Crystal & Symmetry & System & Functional & Remark & Result & lab value \\
\hline
Cr₂VTe₄ & C2/m & - & r2SCAN+rVV10 & - & mean atomic volume 24.5 Å^3/atom & - \\
SrDy₂O₄ & Pnma & - & HISS & 4f levels left out & calculated bandgap energy E_g from HISS 6.02 eV; calculated difference between the lowest direct and fundamental band gaps (E_dir − E_g) in HISS 0.00 eV & - \\
Ti₄Ta₂C₅ & C2/m & - & r²SCAN & - & shear modulus 170 GPa; modulus of elasticity 410 GPa & - \\
defect chalcopyrite cadmium gallium telluride & - & - & HSE06+D3 & - & formation energy per atom -0.43 eV atom⁻¹ & - \\
Eu₂Mo₂O₇ & Fd3̄m & - & r²SCAN & - & D_calc 7.07 g/cm^3; energy above the lowest-energy combination of other phases 30 meV/atom; E_coh per atom 5.91 eV atom⁻¹; density of states at the Fermi energy 1.07 per eV per atom & - \\
LiNbO3-type lithium metatantalate & - & - & HSE & - & calculated direct gap E_g^dir 5.44 eV; D_calc 7.46 g/cm^3; energy above the lowest-energy combination of other phases -38 meV/atom & smallest direct gap 4.9 eV (298 K), density 7450 kg/m³ (single crystal, trigonal 3m) \\
bis(pentafluorophenyl)tellurium & P2₁ & - & r2SCAN+rVV10 & - & K_0 13 GPa & - \\
In3AlSb4 & P-43m & - & r2SCAN+rVV10 & - & mean atomic volume 33.2 Å^3/atom & - \\
Cr₃GaN & P4̄m2 & (110) surface & r²SCAN & - & work function φ 4.17 eV & - \\
lead disulfide & P3̄m1 & - & HSE & - & calculated direct gap E_g^dir 0.98 eV; calculated band gap in the presence of spin-orbit coupling 0.91 eV & - \\
LaAgO₂ & R3̄m & - & HSE & - & calculated direct gap E_g^dir 4.28 eV & - \\
LiNbO3-type magnesium metastannate & - & - & r²SCAN & - & mean atomic volume 11.1 Å^3/atom & - \\
Pd₅InAs & P4/mmm & - & r2SCAN+rVV10 & - & mean atomic volume 15.9 Å^3/atom & - \\
LaPt₆Ga₄ & P6̄m2 & - & r²SCAN & - & mean atomic volume 16.8 Å^3/atom & - \\
Ca₃In(BO₃)₃ & R3̄ & - & r²SCAN & - & shear modulus 32 GPa; modulus of elasticity 83 GPa & - \\
BeIn2S4 & I-42m & - & HSE & - & calculated direct gap E_g^dir 2.75 eV & - \\
MnGa2 & P4/mmm & - & r²SCAN & - & mean atomic volume 16.1 Å^3/atom & - \\
CsLi2(OH)3 & P21/m & - & the RPA on the volume (on r2SCAN's orbitals) & - & V_0 (RPA) 11.34 Å^3/atom & - \\
Fe₃Pd₈ & C2/m & (205̄) surface & r²SCAN & - & work function φ 4.66 eV & - \\
MnNi₆Al & P4/mmm & - & r²SCAN & - & largest atomic magnetic moment 3.53 μ_B; μ_0M_s 0.85 T; absolute value of the spin polarization at E_F 22.2 %; energy change from FM to the most stable non-FM ordering 26 meV per magnetic atom & MnNi6Al (alloy, Pm-3m): saturation moment per atom 0.4662 μB (vibrating sample magnetometer down to 4.2 K) \\
MgAl10O16 & R3m & - & r2SCAN+rVV10 & - & K_0 211 GPa & - \\
PdSeS & P2₁2₁2₁ & scheme: MBD-FI, parts: layers & HSE06+MBD-FI & - & E_exf (HSE06+MBD-FI) 22.6 meV/Å^2 & - \\
RbInTe₂ & I4/mcm & - & HSE & - & mean atomic volume 37.8 Å^3/atom & - \\
NbFeSi & Pnma & nonmagnetic calculation & r²SCAN & - & formation energy per atom -0.48 eV atom⁻¹ & - \\